{"formula": "BiSbO4 (bismuth antimonate)", "sg": "P2_1/c, no. 14", "xc": "r2SCAN meta-GGA", "atomic volume [Å^3/atom]": 13.5, "measured": "BiSbO4 (C2/c): volume = 12.86 Å³/atom (293 K, diffraction)"}
{"formula": "ε-VO(PO4)", "sg": "Cc", "case": "Ti on V's site", "xc": "r2SCAN, against HSE06's band edges", "donor ionization energy [eV]": 2.30}
{"formula": "Na5Au4Zn4", "sg": "I4/m", "case": "neutral Na vacancy", "xc": "r2SCAN meta-GGA", "vacancy-induced Δμ_tot [Bohr magnetons]": 0.00}
{"formula": "Ga4As3P", "sg": "P-43m", "xc": "G0W0 with spin-orbit coupling", "theoretical band gap [eV]": 1.70, "measured": "Ga4As3P (alloy, F-43m): band gap = 1.72 eV (film, photoluminescence)"}
{"formula": "Zn2SiO4", "sg": "Pbca", "xc": "an optimally tuned hybrid (PBE-based)", "SR exact-exchange weight from optimal tuning [%]": 32.5, "⟨r²⟩ − ⟨r⟩² of the Wannier function used for tuning [Å²]": 0.82}
{"formula": "BaPtGe", "sg": "P2_13, no. 198", "xc": "r2SCAN+rVV10", "theoretical density [g/cm³]": 8.71, "energy above the convex hull of competing phases [meV per atom]": -177, "atomisation energy per atom [eV per atom]": 5.13, "density of states at the Fermi level [per eV per atom]": 0.20}
{"formula": "ZrVTc2", "sg": "Fm-3m", "case": "(331) surface", "xc": "r2SCAN meta-GGA", "work function [eV]": 3.91}
{"formula": "GaP (gallium monophosphide)", "case": "(110) surface plane", "xc": "the study of adsorption in HSE06+D4 (starting from r2SCAN's structures)", "HSE06-D4 adsorption energy of CO [eV]": -0.46}
{"formula": "AgSe2", "sg": "Pa-3, no. 205", "xc": "r2SCAN meta-GGA", "shear modulus G [GPa]": 18, "modulus of elasticity in tension [GPa]": 50}
{"formula": "Ag2TiO3 (silver metatitanate)", "sg": "C2/c, no. 15", "xc": "r2SCAN meta-GGA", "theoretical density [g/cm³]": 6.48, "energy above the convex hull of competing phases [meV per atom]": 9, "atomisation energy per atom [eV per atom]": 4.89}
{"formula": "ZnAlPS", "sg": "R3m, no. 160", "xc": "r2SCAN meta-GGA", "theoretical density [g/cm³]": 3.22, "energy above the convex hull of competing phases [meV per atom]": -10, "atomisation energy per atom [eV per atom]": 3.72}
{"formula": "Ni", "sg": "Fm-3m", "case": "(100) surface", "xc": "r2SCAN meta-GGA", "work function [eV]": 4.96, "measured": "work function = 5.2 eV ((100) face)"}
{"formula": "Ba3Pt2Zn", "sg": "Pnma, no. 62", "case": "(201) surface plane", "xc": "r2SCAN meta-GGA", "surface energy [J m⁻²]": 0.47}
{"formula": "LaNi5Ge3", "sg": "Cmcm, no. 63", "xc": "r2SCAN meta-GGA", "total magnetic moment per atom [μB per atom]": 0.00}
{"formula": "TiSnO4", "sg": "P-42_1m, no. 113", "case": "(100) surface plane", "xc": "r2SCAN+U", "surface energy [J m⁻²]": 1.19}
{"formula": "ordered Sn0.5Ge0.5O2", "sg": "Cmmm, no. 65", "case": "(010) surface plane", "xc": "r2SCAN meta-GGA", "r2SCAN energy change on adsorption of H2 without dissociation [eV]": -0.17}
{"formula": "cinnabar (mercury(II) sulfide)", "xc": "an optimally tuned hybrid (PBE-based, with a spin-orbit correction)", "theoretical band gap indirectness (E_dir − E_g) from the optimally tuned hybrid [eV]": 0.07}
{"formula": "hexagonal trisodium phosphide", "sg": "P6_3/mmc, no. 194", "xc": "HSE06 hybrid DFT", "theoretical smallest direct gap [eV]": 1.15}
{"formula": "tetragonal AISe", "xc": "r2SCAN+rVV10", "theoretical density [g/cm³]": 5.72, "energy above the convex hull of competing phases [meV per atom]": -19, "atomisation energy per atom [eV per atom]": 3.29, "measured": "density = 5.8 g/cm³ (chalcopyrite), cohesive energy = 3.122 eV per atom (mass spectrometry)"}
{"formula": "keutschite (AgCu2AsS4)", "xc": "HSE06 hybrid DFT", "theoretical smallest direct gap [eV]": 1.46, "theoretical energy gap including spin-orbit interaction [eV]": 1.45, "theoretical density [g/cm³]": 4.60, "energy above the convex hull of competing phases [meV per atom]": 2}
{"formula": "Ca2Pt2Pb", "sg": "Fdd2, no. 43", "xc": "r2SCAN meta-GGA", "total magnetic moment per atom [μB per atom]": 0.00}
{"formula": "LiNdS2", "sg": "P21/c", "case": "(102) surface", "xc": "r2SCAN+rVV10", "remark": "4f levels left out", "ionization energy [eV]": 5.33}
{"formula": "Zn2TeO5", "sg": "C2/c", "xc": "HSE06 hybrid DFT", "enthalpy of formation [eV per atom]": -1.25}
{"formula": "Cu2BeSiS4", "sg": "I-42m", "xc": "HSE06 hybrid DFT", "total magnetic moment per atom [μB per atom]": 0.00}